Simulation summary

Compound  Space group  System  Functional  Remark  Result  measured
TaNbC2  P-6m2  (11-20) surface, 4.5 Å film  DFT (PBE)  -  vacuum work function 3.44 eV  -
orthorhombic SnSiO4  #20  -  MACE-MPA-0+D3(BJ) (machine-learned potential)  -  mean atomic volume 16.0 A^3/atom  -
monoclinic ZrSn2PtSe8  #10  two-dimensional structure, 2-layer  DFT (PBEsol)  -  E_vac − E_CBM 5.44 eV  -
tetragonal CaFe2PAs  #107  neutral V_P defect, 25-atom simulation cell  DFT (PBE)  doubtful  electronic density of states near the Fermi level (within about 0.4 eV) 0.690 states/eV per atom; spin polarization near EF -9.82 %; total magnetic moment per cell 4.974 Bohr magnetons; largest local spin magnetic moment μ_spin 1.827 Bohr magnetons  -
(001)-oriented monoclinic Co2AgCu2 surface  #12  4.3 Å thick film  DFT (PBEsol)  -  surface energy 2.93 J/m²  -
MgZnSn2O6  R3  neutral Sn vacancy (site 2 of 2), 40-atom cell, from the pure elements  DFT-LDA  doubtful: it includes the strain energy of another functional's geometry  ΔEf 11.14 eV  -
(010)-oriented monoclinic Pt2GeSi surface  #11  3.6 Å thick film  PET-OMat-S (machine-learned potential)  -  surface energy 0.81 J/m²  -
delta-TiH2  #225  -  r2SCAN meta-GGA  doubtful: it includes the strain energy of another functional's geometry  enthalpy of formation -0.54 eV/atom  formation enthalpy = -0.4987 eV/atom (powder, experimental value quoted from a compilation)
trigonal TiNb3Ru6Al2  #164  -  rev-vdW-DF2  doubtful  electronic density of states near the Fermi level (within about 0.4 eV) 0.309 states/eV per atom  -
(100)-oriented tetragonal Cd2ZnS2Se surface  #119  6.1 Å thick film  rev-vdW-DF2  doubtful: it includes the strain energy of another functional's geometry  surface energy 0.51 J/m²  -
(10-10)-oriented hcp Cu surface  -  13.1 Å thick film  DFT (PBEsol)  -  surface energy 1.71 J/m²  Cu (Fm-3m): mean surface energy = 1.72 J/m² (at melting point)
orthorhombic Ru2IrAg  #47  -  DFT (PBE)  without LO-TO splitting  maximum zone-center phonon frequency (no LO-TO splitting) 199 cm^-1  -